Task: estimate the GGA-PBEsol result for MoFe<sub>4</sub>Au (F-43m, No. 216) ((001)-plane biaxial strain: +2%) (remark: doubtful).
Answer: density of states within about 0.2 eV of the Fermi level 0.808 states/eV per atom, spin polarisation near the Fermi level -8.24 %, largest spin moment on one atom 1.806 μB, energy relative to the unstrained cell 9.983 meV/atom and mean in-plane stress, positive in tension 6.593 GPa

Task: estimate the WC result for Cs<sub>2</sub>Mg<sub>2</sub>Zn<sub>6</sub>As<sub>3</sub>P<sub>3</sub> (Fmm2, No. 42) (Fmm2 ordering, 57% unlike pairs) (remark: doubtful: it includes the strain energy of another functional's geometry).
Answer: energy relative to the C2 order with 73% unlike pairs -7.374 meV/atom

When FeCo2Ga (Fm-3m) is measured, the volume is 11.80 Å³/atom (diffraction).
Q: What does BEEF-vdW give for full-Heusler FeCo<sub>2</sub>Ga?
A: The volume is 11.8 Å³/atom.

Q: What does r²SCAN give for Y<sub>2</sub>Ni<sub>2</sub>Si (Immm, No. 71)?
A: The computed band gap is 0.00 eV.

Q: What does WC give for HfZr<sub>2</sub>TiN<sub>2</sub> (Amm2, No. 38)?
A: The density of states within about 0.2 eV of the Fermi level is 0.504 states/eV per atom.

Task: estimate the r²SCAN result for Ti<sub>6</sub>C<sub>3</sub>S<sub>2</sub> (C2/m, No. 12) ((100)-plane biaxial strain: -2%).
Answer: density of states within about 0.4 eV of the Fermi level 0.476 states/eV per atom, energy relative to the unstrained cell 10.19 meV/atom and mean in-plane stress, positive in tension -6.335 GPa

Task: estimate the HSE result for ZrCuSiP (P4/nmm).
Answer: computed band gap 0.00 eV

Task: estimate the AM05 result for Ti<sub>2</sub>Nb<sub>2</sub>IrCu (P4/mmm, No. 123) (at the lattice parameters of Zr<sub>2</sub>Ti<sub>2</sub>IrCu).
Answer: computed band gap 0.00 eV

Q: What does LDA give for TaTi<sub>4</sub>W<sub>5</sub> (P4/mmm, No. 123)?
A: The energy of formation is 0.03 eV/atom.

Task: estimate the DD-r²SCANH result for SnH<sub>4</sub> (C2/c, No. 15).
Answer: computed band gap 7.50 eV

Task: estimate the r²SCAN+rVV10 result for Ga<sub>2</sub>Hf<sub>2</sub>O<sub>7</sub> (C2/m, No. 12).
Answer: energy of formation -2.83 eV/atom

Q: What does SevenNet-l3i5 (machine-learned potential) give for Mn<sub>3</sub>N (P6<sub>3</sub>22, No. 182) ((10-10)-plane biaxial strain: -1.6%)?
A: The volume is 10.3 Å³/atom.